Calculated properties

K2Ag2SiGeO6 [C2, No. 5], substitutional Zn impurity at the Ag site (site 2 of 2), substitution level 1/6 by PBEsol => ΔE_sub -0.5 eV
In2AlGaSe2Te2 [Pm, No. 6] by HSE06@PBE => calculated band gap E_g 0.8 eV
Ga2AlPAs2(010) [Cm, No. 8], film thickness 4.0 Å by HSE06@PBE => calculated band gap E_g 2.5 eV
Zn3TeO6 [R3, No. 146], substitutional Fe impurity at the Zn site (site 1 of 3), 8.33% Fe substitution by r²SCAN => lattice constant a 5.202 Å, c-axis lattice parameter 13.80 Å, doped-site bond distance d_avg, averaged over the 6 nearest neighbours 2.097 Å, relative variation of the volume per atom 0.524 %
GaIn3O6 [R3, No. 146], neutral F in an interstitial position, calculated in a cell of 40 atoms by rev-vdW-DF2 => total magnetic moment per cell 1 Bohr magnetons, maximum local spin moment 0.128 Bohr magnetons
CdZn5STe5 [P3m1, No. 156], substitutional Al impurity at the Cd site, substitution level 1/4 by PBEsol => ΔE_sub 0.6 eV
HfSiTe [P4/nmm], I substituting for Te, 1 in 8 by r²SCAN+rVV10 (remark: doubtful: it includes the strain energy of another functional's geometry) => ΔE_sub -0.1 eV
LaOs2Si2(100) [I4/mmm, No. 139], film thickness 4.2 Å by WC => work function φ 3.8 eV
HfSn4S10 [C2/m, No. 12], isolated sheet, 2L by LDA (remark: doubtful: the k-mesh, or the interpolation on it, may be too coarse) => m_h* (harmonic average over directions) 2.029 mₑ
Lu(11-20) [P63/mmc, No. 194], film thickness 7.0 Å by PBE => calculated band gap E_g 0.0 eV; vs measured: bulk Lu (P63/mmc): band gap = 0 eV (a metal, no gap)
Co2NiSn2S2 [C2/m, No. 12] by PET-OMat-S (machine-learned potential) => bulk modulus 92 GPa
vacancy-ordered double perovskite Rb2TiCl6 [Fm-3m, No. 225], substitutional Ga impurity at the Ti site, substitution level 1/4 by PBE => lattice constant a 10.21 Å, doped-site bond distance d_avg, averaged over the 6 nearest neighbours 2.390 Å, relative variation of the volume per atom -0.539 %
HfTiN2 [Pmmn], (010) surface, 8.8 Å film by PBEsol => density of states within about 0.2 eV of the Fermi energy 0.438 states/eV per atom
Cs2FI [P4/mbm, No. 127] by PBE => single-crystal elastic constant C33 31.19 GPa, single-crystal elastic constant C44 3.47 GPa
WMo2S6 [Cm, No. 8], neutral vacancy on the S sublattice (site 5 of 6), 27-site supercell, all Δμ = 0 relative to the elemental phases by PET-OMAD-S+D3(BJ) (machine-learned potential) => defect formation energy 3.3 eV
TiSSe [P-6m2, No. 187], substitutional Sb impurity at the Se site, substitution level 1/8 by LDA (remark: doubtful: it includes the strain energy of another functional's geometry) => ΔE_sub 1.1 eV
B20 RuGe [P213], (001) surface, 4.8 Å film by PET-MAD-S 1.6+D3(BJ) (machine-learned potential) => E_surf 1.9 J/m2
TiSnSiO6 [P1, No. 1] by r²SCAN => ρ 3.676 g/cm³, mean distance to the closest neighbouring atom 1.711 Å, lattice constant a 5.193 Å, b-axis length 5.260 Å, c-axis lattice parameter 5.314 Å, mean interatomic distance between silicon and its 4 nearest neighbouring atoms 1.631 Å
rutile TiO2 [P42/mnm, No. 136] by HSE06 => calculated lowest direct bandgap 3.257 eV; vs measured: smallest direct gap = 3.2 eV (rutile)
Sc4Sb4Se8TeS3, isolated sheet by LDA (remark: doubtful) => CBM depth below vacuum 3.9 eV
WCoAl(0001) [P3112, No. 151], film thickness 10.7 Å by PBEsol => work function φ 4.5 eV
Sn2CGe [P-4m2], neutral Sn interstitial, 32-atom cell, from the pure elements by PBE => defect formation energy 2.0 eV
alpha-NaS by PBE => V/N 23 Å^3/atom; vs measured: NaS (R-3m): volume = 26.23 Å³/atom (diffraction)
TiGe2O6(001) [C2, No. 5], film thickness 5.9 Å by LDA+U (remark: doubtful: it includes the strain energy of another functional's geometry) => E_surf 1.6 J/m2